According to SevenNet-0 (machine-learned potential), BaAuIn2Ge [I4mm] has an average volume per atom of 27.0 Å^3/atom.

According to PET-OMAD-S (machine-learned potential), CuInTe$_{2}$ [I$\bar{4}$2d, tetragonal] (-1.5% biaxial strain parallel to (110)) has an average volume per atom of 29.2 Å^3/atom. Experiment gives unstrained CuInTe2 (I-42d) a volume of 29.33 Å³/atom (diffraction).

According to PBEsol, ordered Ge$_{0.125}$Si$_{0.875}$ [P3m1, trigonal] has an average volume per atom of 20.3 Å^3/atom.

At the HSE06 level, IrWO4 [I41md] shows an average volume per atom of 11.0 Å^3/atom.

At the r2SCAN level, HfZrTa$_{2}$V$_{4}$Ge$_{4}$ [I4mm, tetragonal] shows an average volume per atom of 15.8 Å^3/atom.

According to r²SCAN+SOC, YOF [P2$_{1}$/c, monoclinic] has an average volume per atom of 14.2 Å^3/atom. As measured, YOF (R-3m) has a volume of 13.10 Å³/atom (diffraction).

At the PBEsol level, CrIr$_{3}$ [Pm$\bar{3}$m, cubic] shows an average volume per atom of 13.5 Å^3/atom.

According to SOGGA11-X, AgHg$_{2}$AlS$_{4}$ [I$\bar{4}$2m, tetragonal] has an average volume per atom of 24.3 Å^3/atom.

At the HSE06 level, Ga$_{3}$NPSb [P3m1, trigonal] (external pressure of 4 GPa) shows an average volume per atom of 18.9 Å^3/atom.

According to PET-OMat-S (machine-learned potential), CuAgCdSnSe$_{4}$ [I$\bar{4}$, tetragonal] has an average volume per atom of 27.0 Å^3/atom.

At the LDA level, hexagonal close-packed Al shows an average volume per atom of 15.9 Å^3/atom. Experimentally, Al (Fm-3m) has a volume of 16.60 Å³/atom (diffraction).

At the r2SCAN level, L12 Pt3Ag [Pm-3m] (+1.6% biaxial strain in the (001) plane) shows an average volume per atom of 15.8 Å^3/atom. When unstrained Pt3Ag (Pm-3m) is measured, the volume is 14.83 Å³/atom (diffraction).